{"compound": "Ti2ZnN MAX phase", "method": "DFT (LDA)", "DOS within ~0.4 eV of E_F [states/eV per atom]": 0.562}
{"compound": "ZnSnO3", "system": "sheet", "method": "HSE06+D3(BJ)", "remark": "doubtful", "E_vac − E_VBM [eV]": 6.20}
{"compound": "SnSeS", "space_group": "#156", "system": "4/4 SL", "method": "HSE06+D3", "average electron effective mass [m0]": 0.37}
{"compound": "Sr2Fe2BiAsN", "space_group": "#8", "system": "1/1 SL", "method": "DFT (LDA)", "remark": "not the ground state; doubtful", "DOS within ~0.4 eV of E_F [states/eV per atom]": 0.668}
{"compound": "InSb2Se", "system": "freestanding sheet, 180°-twisted bilayer, Sb-on-Se stacking", "method": "DFT (LDA)", "remark": "doubtful", "workfunction [eV]": 5.28}
{"compound": "HgCu2SbS4", "space_group": "#121", "method": "DFT-r2SCAN", "cell length a [Å]": 5.607, "unit cell dimension c [Å]": 11.20, "volumetric mass density [g/cm³]": 5.450, "average nearest-neighbour interatomic distance [Å]": 2.367, "mean interatomic distance between sulfur and its 4 nearest neighbouring atoms [Å]": 2.434}
{"compound": "Ti2Cd", "space_group": "#139", "method": "DFT-PBEsol", "volume per atom [Å³ per atom]": 17.6, "experiment": "volume = 18.36 Å³/atom (diffraction)"}
{"compound": "TiPdSi", "space_group": "#62", "method": "AM05", "calculated E_g [eV]": 0.00}
{"compound": "MoSi", "space_group": "#62", "method": "DFT-r2SCAN", "calculated E_g [eV]": 0.00}
{"compound": "RhPt2Al2", "space_group": "#65", "method": "DFT-PBEsol", "calculated E_g [eV]": 0.00}
{"compound": "ScNi4Au", "space_group": "#216", "method": "DFT-r2SCAN", "calculated E_g [eV]": 0.00}
{"compound": "Ag2GeSTe2", "space_group": "#36", "method": "DFT-r2SCAN", "ΔH_f [eV/atom]": -0.13}